Formula & Symmetry & Case & observed & Theory & Remark & Result \\
\hline
magnesium orthogermanate & P-3m1 & +0.8% uniaxial deformation along [11-20] & - & r2SCAN meta-GGA & - & mean transverse strain ε_trans -0.203 % \\
Ge5Si3C4 & Pm & - & - & DFT-LDA & doubtful: it includes the strain energy of another functional's geometry & E_form 0.5 eV per atom \\
CuAsS2 & P-4m2 & - & - & DFT (PBEsol) & - & cell volume per atom 19 A^3/atom \\
Au2NaN & P4/mmm & - & - & MACE-MPA-0 (machine-learned potential) & - & cell volume per atom 22 A^3/atom \\
NiCu2Al & Cmmm & +3% biaxial strain in the (010) plane & - & WC & - & N(E) within ~0.2 eV of EF 0.543 states/eV per atom; mean Fermi speed 4.678 10⁵ m/s \\
AlN & F-43m & - & AlN (F-43m): smallest direct gap = 5.93 eV (film, spectroscopic ellipsometry) & GW (G₀W₀@PBE) & - & theoretical smallest valence-to-conduction band gap at the same k-point 5.587 eV \\
Ba3HfTi2O9 & Amm2 & - & - & rSCAN & - & electron effective mass 0.94 mₑ \\
Ge2Si3 & C2/m & +2.4% equibiaxial strain in (001), other strain components zero & - & GFN1-xTB (tight binding) & - & theoretical smallest valence-to-conduction band gap at the same k-point 0.481 eV \\
Be3Zn3S4Se2 & Cm & -0.5% uniaxial strain along [001] & - & DFT (PBE) & - & unit-cell parameter a 6.444 Å; b 11.19 Å; c 6.421 Å; density ρ 3.869 g/cm^3; mean nearest-neighbour distance 2.187 Å; d_min(S–first shell) 2.087 Å \\
HfAu & Pm-3m & - & - & DFT (PBE) & - & E_form -0.4 eV per atom \\
PtIr3 & Pm-3m & - & - & rVV10 & doubtful & mean Fermi speed 4.111 10⁵ m/s \\
NiPdPtCo & Cmmm & +1.5% uniaxial deformation along [001] & - & EAM (force field) & - & energy difference ΔE with respect to the unstrained lattice 1.381 meV/atom; σ (uniaxial, tension positive) 2.238 GPa \\
In2Ga2SbBi3 & Pm & ε_biax = -3.6% in the (001) plane & - & SCAN & doubtful & N(E) within ~0.2 eV of EF 0.340 states/eV per atom \\
Zn3CdO4 & P3m1 & - & - & SevenNet-0 (machine-learned potential) & - & E_form -1.3 eV per atom \\
SiC & Pmma & at 4 GPa & SiC (R3m) at ambient pressure: volume = 10.36 Å³/atom (diffraction) & r2SCAN meta-GGA & - & cell volume per atom 10 A^3/atom \\
BiCuO2 & P4mm & - & - & PBE+D3(BJ) & - & density ρ 8.948 g/cm^3; mean nearest-neighbour distance 2.123 Å; unit-cell parameter a 4.055 Å; c 3.437 Å; mean distance between the copper site and the 4 closest atoms 2.052 Å \\
GeSb2SeTe3 & - & freestanding sheet, +1% equibiaxial in-plane strain & - & optB88-vdW & - & energy difference ΔE with respect to the unstrained lattice 1.510 meV/atom; mean normal membrane stress (tension positive) 1.049 N/m \\
GaAlBi2 & P3m1 & -1.5% uniaxial strain along [0001] & - & DFT (PBEsol) & - & mean transverse strain ε_trans 0.326 % \\
hexagonal niobium diboride & - & P = 2.5 GPa & - & rSCAN & - & N(E) within ~0.2 eV of EF 0.324 states/eV per atom; mean Fermi speed 8.604 10⁵ m/s \\
AlIn3O6 & R3 & - & - & DFT (PBE) & - & density ρ 6.524 g/cm^3; mean nearest-neighbour distance 2.015 Å; unit-cell parameter a 5.381 Å; c 14.23 Å; mean distance between the aluminum site and the 6 closest atoms 1.970 Å \\
face-centered cubic gold & - & - & shear modulus = 27 GPa (polycrystal, pure, annealed), Young's modulus = 79 GPa (annealed), C11 = 192.3 GPa (fcc, 298 K), C12 = 162.98 GPa (single crystal, 296.5 K) & DFT-LDA & - & N(E) within ~0.2 eV of EF 0.272 states/eV per atom; mean Fermi speed 13.85 10⁵ m/s; modulus of rigidity (Hill average) 41.81 GPa; VRH Young's modulus 117.7 GPa; C11 241.3 GPa; C12 199.0 GPa \\
AlB2N2P & Cm & -0.5% uniaxial deformation along [001] & - & HSE06@PBE & - & theoretical smallest valence-to-conduction band gap at the same k-point 2.883 eV \\
B6N5P & Cm & ε_biax = -1.2% in the (001) plane & - & DFT (PBE) & - & longest center-to-vertex distance in the P coordination polyhedron 1.841 Å; strain component in the direction normal to (001) 0.513 % \\
Ru2TaTi & P4/mmm & - & - & PET-OMat-S (machine-learned potential) & - & frequency of the lowest Γ-point optical mode (negative values denote imaginary frequencies) 126.2 cm⁻¹ \\
BaSnO3 & Pm-3m & on the lattice of BaPbO3 & unstrained BaSnO3 (perovskite, Pm-3m): band gap = 3.1 eV & DFT (PBEsol) & - & theoretical band gap 0.0 eV \\
AlInGa6N8 & P-42m & - & - & DFT (PBEsol) & - & density ρ 5.958 g/cm^3; mean nearest-neighbour distance 1.944 Å; unit-cell parameter a 4.544 Å; c 9.071 Å; mean distance between the gallium site and the 4 closest atoms 1.956 Å \\
bcc Fe & Im-3m & -2.4% uniaxial strain along [001] & unstrained Fe (Im-3m): ordered moment = 2.18 μB (for Fe, net of 3d and 4s parts, neutron diffraction) & DFT (PBEsol) & - & N(E) within ~0.2 eV of EF 0.952 states/eV per atom; mean Fermi speed 4.140 10⁵ m/s; spin polarization near the Fermi level 44.12 %; largest local spin magnetic moment μ_spin 2.083 μ_B; energy difference ΔE with respect to the unstrained lattice 4.615 meV/atom; σ (uniaxial, tension positive) -5.487 GPa \\
BaSrNiAsO6 & F-43m & +1% uniaxial strain along [001] & - & DFT-LDA & doubtful & N(E) within ~0.2 eV of EF 0.466 states/eV per atom \\
α-plumbous oxide & - & ε_biax = -1.5% in the (001) plane & - & PBE+D3(BJ) & - & strain component in the direction normal to (001) 2.014 % \\
AlInPAs & Pm & +3% uniaxial deformation along [010] & - & HSE06@PBE & - & theoretical smallest valence-to-conduction band gap at the same k-point 1.623 eV \\
PbScPI2 & P-6m2 & - & - & r2SCAN+rVV10 & - & electron effective mass 0.89 mₑ \\
CrTi6C4Si & P-6m2 & - & - & PET-OMat-S (machine-learned potential) & - & E_form -0.7 eV per atom \\